{"formula": "D019 MoCo3", "sg": "P6_3/mmc, no. 194", "case": "-3% uniaxial strain along [1-100], other dimensions held", "xc": "DFT-LDA", "magnetization M [μ_B/atom]": 0.00}
{"formula": "CrNi3", "sg": "Pmmm, no. 47", "xc": "r²SCAN", "calculated energy band gap [eV]": 0.00}
{"formula": "Fe4Co8Ga3Si", "sg": "Pm-3m", "xc": "GGA-PBEsol", "magnetization M [μ_B/atom]": 1.29}
{"formula": "Y2Ga2Sn2N", "sg": "I4/mmm, no. 139", "xc": "r²SCAN", "ρ [g/cc]": 6.273, "mean NN distance [Å]": 2.452, "lattice parameter along the a axis [Å]": 4.506, "unit-cell edge length c [Å]": 14.83, "mean distance between the tin site and the 9 closest atoms [Å]": 3.106}
{"formula": "Sc4AgNi2Zn", "sg": "R-3m, no. 166", "xc": "PET-OMat-S (machine-learned potential)", "G_H [GPa]": 28.33, "polycrystalline Young's modulus (Hill) [GPa]": 76.80, "elastic constant C11 [GPa]": 131.2, "elastic constant C12 [GPa]": 69.63, "elastic constant C13 [GPa]": 66.03, "elastic constant C33 [GPa]": 130.6}
{"formula": "Sc4P3S", "sg": "Cmmm, no. 65", "case": "-0.8% biaxial strain in the (100) plane", "xc": "r²SCAN", "longest Sc bond length in the first coordination shell [Å]": 2.671, "ε_zz (z normal to the (100) plane) [%]": 0.463}
{"formula": "TiIrCuIn", "sg": "F-43m, no. 216", "xc": "PET-OMat-S (machine-learned potential)", "lowest zone-centre optic mode frequency (negative when imaginary) [cm^-1]": 90.86}
{"formula": "Ni2Cu7Sn3", "sg": "P3m1, no. 156", "case": "at 20 GPa", "xc": "revTPSS", "density of electronic states g(E) within roughly 0.4 eV on either side of the Fermi level [states/eV per atom]": 0.285}
{"formula": "Rb6Bi2SC4O16", "sg": "Fd-3, no. 203", "xc": "MACE-MPA-0 (machine-learned potential)", "remark": "without LO-TO splitting", "top zone-centre optical mode [cm^-1]": 1261}
{"formula": "Hf3AlN2", "sg": "Immm, no. 71", "xc": "HSE", "calculated energy band gap [eV]": 0.00}
{"formula": "TaCr5", "sg": "Cmmm, no. 65", "xc": "GGA-PBEsol", "ΔH_f [eV atom⁻¹]": 0.06}
{"formula": "EuCa6", "sg": "R-3, no. 148", "case": "+2.4% biaxial strain in the (0001) plane", "xc": "HSE", "calculated energy band gap [eV]": 0.00}
{"formula": "Si6C5Sn", "sg": "P3m1", "xc": "r²SCAN+rVV10", "cell volume per atom [Å3/atom]": 12.7}
{"formula": "V4AgAuS8", "sg": "Cm, no. 8", "xc": "PBEsol+DMFT", "largest paramagnetic-state d-shell local moment at long times [μ_B]": 0.482, "largest unscreened (instantaneous) d-shell local moment [μ_B]": 1.847, "quasiparticle mass enhancement": 1.543}
{"formula": "B2 MgLa", "xc": "optB88-vdW", "cell volume per atom [Å3/atom]": 30.7, "measured": "volume = 31.05 Å³/atom (diffraction)"}
{"formula": "PdTe5", "sg": "C2/m, no. 12", "case": "+2% biaxial strain in the (001) plane, other dimensions held", "xc": "r²SCAN", "mean NN distance [Å]": 2.816, "shortest center-to-vertex distance in the Te coordination polyhedron [Å]": 2.705, "longest Te bond length in the first coordination shell [Å]": 3.774}